Simulation summary

When alpha-Bi2SeO5 (space group Aem2) is calculated with r²SCAN+D3(BJ), the unit-cell edge length a is 11.33 Å, the unit cell dimension b is 16.28 Å, the cell parameter along the c axis is 5.482 Å, the density is 7.579 g/cm³, the mean nearest-neighbour (NN) spacing is 1.935 Å and the minimum first-shell distance around O is 1.701 Å. Experimentally, it has a = 11.425, b = 16.244, c = 5.487 Å (293 K, diffraction, on the paper's own axes). When WSSe (space group P-3m1) is calculated with PET-MAD-S 1.6+D3(BJ) (machine-learned potential), the arithmetic mean of the Voigt and Reuss shear moduli is 32.67 GPa, the modulus of elasticity (Hill average) is 81.64 GPa, the C11 is 222.1 GPa, the C12 is 51.91 GPa, the C13 is 6.80 GPa and the C33 is 49.94 GPa. We ran r²SCAN+D4 on ordered Li3OCl0.5Br0.5 (space group P4/mmm) (+3.6% uniaxial strain along [001]) (remark: doubtful) and found that its lowest zone-center optical phonon frequency (negative if imaginary) is 120.3 cm-1. When Cs2RbInF6 (space group Fm-3m) is calculated with PBE+D3(BJ), the conduction-band effective mass is 0.51 m_e. We ran DFT (r2SCAN) on CoFe (space group Pm-3m) and found that its Debye temperature from elastic constants is 549.2 K. When layered perovskite SRO214 (space group I4/mmm) (-4.5% biaxial strain in the (001) plane, other dimensions held) is calculated with CHGNet 0.3.0 (machine-learned potential), the elastic strain energy is 65.64 meV/atom and the average in-plane stress (σ_xx + σ_yy)/2 (tensile > 0) is -19.46 GPa. When Hf5ZrN6 (space group P4/mmm) is calculated with MACE-MPA-0 (machine-learned potential), the atomic volume is 12 A^3/atom. When ordered Mg0.75Zn0.25S (space group Cmmm) is calculated with DFT (PBE), the atomic volume is 18 A^3/atom. We ran DFT (r2SCAN) on cuprous tetrachloroaluminate (CuAlCl4) (space group P2/m) (+2.4% uniaxial strain along [100], other dimensions held) and found that its conduction-band effective mass is 0.49 m_e. When ordered TiGa0.5Al0.5 (space group Pmmm) is calculated with DFT (PBE), the unit-cell edge length a is 2.825 Å, the unit cell dimension b is 4.030 Å, the cell parameter along the c axis is 5.627 Å, the density is 4.989 g/cm³, the mean nearest-neighbour (NN) spacing is 2.810 Å and the minimum first-shell distance around Ga is 2.813 Å. When HfMn6Ga6 (space group P6/mmm) is calculated with DFT (r2SCAN), the net magnetic moment μ is 1.1 μ_B/atom. We ran HSEsol on SnMoSe2Te2 (space group P-6m2) and found that its computed electronic band gap is 0.0 eV. When In5N2P2As (space group I-4m2) (-1% biaxial strain in the (001) plane) is calculated with DFT (PBEsol), the elastic strain energy is 1.437 meV/atom and the average in-plane stress (σ_xx + σ_yy)/2 (tensile > 0) is -1.013 GPa. When HfSiC2 (space group P3m1) is calculated with DFT (PBE) (remark: doubtful), the direction-averaged hole mass m_h (harmonic mean) is 1.308 m_e. We ran DFT (PBE) on BiGaO3 (space group C2/m) and found that its density is 7.838 g/cm³, its mean nearest-neighbour (NN) spacing is 2.052 Å, its unit-cell edge length a is 12.40 Å, its unit cell dimension b is 3.239 Å, its cell parameter along the c axis is 7.172 Å and its angle β between the conventional lattice vectors a and c is 105.9 °. When magnesium diiodide (MgI2) (space group R-3m) (-0.8% biaxial strain in the (0001) plane) is calculated with vdW-DF (remark: without LO-TO splitting), the highest phonon wavenumber at q = 0 (without LO–TO splitting) is 277 cm-1. We ran MACE-MPA-0 (machine-learned potential) on HfZr2NbO8 (space group Pmm2) (-1.6% uniaxial strain along [001]) and found that its atomic volume is 11 A^3/atom. We ran DFT (LDA) on ScFeS3 (space group Pm-3m) and found that its DOS within ~0.2 eV of E_F is 0.994 states/eV per atom, its spin polarisation in the vicinity of the Fermi level is -68.28 % and its maximum site-projected spin moment is 1.928 Bohr magnetons. When Ru3Ni (space group Immm) (at 1.5 GPa) is calculated with DFT (PBEsol), the DOS within ~0.2 eV of E_F is 1.107 states/eV per atom and the mean Fermi velocity ⟨v_F⟩ is 3.467 10⁵ m/s. We ran PBE+D3(BJ) on ordered SbAsSe1.5Te1.5 (space group Pm) and found that its computed minimum direct band gap is 0.312 eV. We ran DFT (r2SCAN) on GaAl5N5P (space group P3m1) (remark: doubtful: it includes the strain energy of another functional's geometry) and found that its formation enthalpy is -1.2 eV atom⁻¹. We ran LAK on Ru4Co3Ni (space group P4/mmm) and found that its net magnetic moment μ is 1.8 μ_B/atom. When ordered Sn0.25Si0.75O2 (space group Fmm2) is calculated with DFT (PBE), the computed electronic band gap is 3.6 eV. When InBSb2 (space group R3m) is calculated with rSCAN, the DOS within ~0.2 eV of E_F is 0.137 states/eV per atom.